First-principles data

We ran r2SCAN+U on Fe11O16 [C2] and found that its V/N is 11.1 Å3/atom. We ran r2SCAN on CaRh5Ge3 [Cmcm] and found that its formation energy per atom is -0.54 eV/atom. When CuAlGeSe4 [I-4] is calculated with r2SCAN+rVV10, the net spin moment is 0.00 μ_B/atom. We ran HSE06 on BaSi2O4S [F-43m] and found that its formation energy per atom is -2.37 eV/atom. We ran PBE on Ag2Te [P2_12_12_1] and found that its V/N is 23.8 Å3/atom. When Ag2Te (P21/c) is measured, the volume is 22.61 Å³/atom (diffraction). When Eu2MgWO6 [P21/c] is calculated with PBE, the net spin moment is 0.00 μ_B/atom. When TaBrCl4 [Pmmn] is calculated with HSE06, the calculated direct band gap is 4.04 eV. We ran r2SCAN on LiScTi2O6 [R3] and found that its ρ is 3.84 g/cm3, its signed distance to the hull of all other phases (positive above) is -6 meV/atom and its cohesive energy per atom is 6.53 eV/atom. When LaEuO2S [P3m1] is calculated with the Hubbard-I limit (on PBEsol, with multiplets scaled to measurement), the ECT (VB → 4f) is 2.6 eV and the Ln valence from DFT+Hubbard-I is 3. We ran r2SCAN on RbErO2 [R-3m] and found that its formation energy per atom is -3.01 eV/atom. We ran rev-vdW-DF2 on TiCu4Te2 [R-3m] and found that its formation energy per atom is -0.04 eV/atom. We ran r2SCAN+rVV10 on KNaThF6 [P-3] and found that its shear modulus of elasticity is 22 GPa and its tensile modulus is 56 GPa. When MnBr2 [P-3m1] is calculated with r2SCAN+U+rVV10, the V/N is 26.3 Å3/atom. When BaNi5Sb3 [Cmcm] is calculated with r2SCAN, the ρ is 8.02 g/cm3, the signed distance to the hull of all other phases (positive above) is 12 meV/atom, the cohesive energy per atom is 4.04 eV/atom and the DOS at the Fermi level is 0.55 per eV per atom. When Ca4CoO5 [R-3m] is calculated with r2SCAN, the ρ is 3.89 g/cm3, the signed distance to the hull of all other phases (positive above) is 61 meV/atom and the cohesive energy per atom is 5.48 eV/atom. We ran r2SCAN on BaY4Sb12 [Im-3] and found that its formation energy per atom is -0.51 eV/atom. We ran r2SCAN+U on Fe2CrO3F3 [R-3] and found that its formation energy per atom is -2.25 eV/atom. When Li2Cu2O3 [P4/mmm] is calculated with r2SCAN, the ρ is 5.01 g/cm3, the signed distance to the hull of all other phases (positive above) is 142 meV/atom, the cohesive energy per atom is 3.97 eV/atom and the DOS at the Fermi level is 0.20 per eV per atom. We ran r2SCAN on NiRhZnGa [I-4m2] and found that its shear modulus of elasticity is 64 GPa and its tensile modulus is 173 GPa. When K3Au3Bi2 [Cmce] is calculated with r2SCAN+rVV10, the formation energy per atom is -0.36 eV/atom. We ran r2SCAN on Ba2CaUO6 [R-3] and found that its formation energy per atom is -3.39 eV/atom. When Ba2CaUO6 (perovskite type) is measured, the formation enthalpy is -3295.8 kJ/mol (298.15 K, solution calorimetry). When LaTi2Si2 [I4/mmm] is calculated with PBE, the ρ is 4.83 g/cm3, the signed distance to the hull of all other phases (positive above) is 84 meV/atom, the cohesive energy per atom is 5.44 eV/atom and the DOS at the Fermi level is 1.14 per eV per atom. We ran r2SCAN on Ga2HfTe4 [P-3m1] and found that its V/N is 32.1 Å3/atom. We ran r2SCANh on Li4Ti3O8 [C2/m] and found that its calculated Eg is 3.60 eV. When α-GeTe is calculated with HSEsol, the calculated Eg is 0.64 eV. Measurements on it find an optical gap of 0.8 eV (crystalline, approximate absorption edge, probably Burstein-shifted above the true gap). When BiInSe3 [R3m] is calculated with r2SCAN+rVV10, the ρ is 6.85 g/cm3, the signed distance to the hull of all other phases (positive above) is 4 meV/atom and the cohesive energy per atom is 3.21 eV/atom. When LuNi4B [P6/mmm] is calculated with PBE, the shear modulus of elasticity is 78.9 GPa and the tensile modulus is 204 GPa. We ran r2SCAN+U on CrAsO3 [Pnma] and found that its ρ is 5.50 g/cm3 and its signed distance to the hull of all other phases (positive above) is 140 meV/atom. When CaNi2O4 [P2_1/m] is calculated with r2SCAN+U, the net spin moment is 0.00 μ_B/atom. We ran r2SCAN+rVV10 on KBa2Au2Bi [P-3m1] and found that its V/N is 33.1 Å3/atom. When KBC7 [R-3m] is calculated with r2SCAN, the V/N is 13.2 Å3/atom. We ran a study of an altermagnet's splitting in HSE06 (with r2SCAN+U's k-mesh correction) on LiFe3O2F6 [P-42_1m] (remark: from a coarse k-mesh) and found that its average altermagnetic spin splitting (HSE06) is 0.085 eV.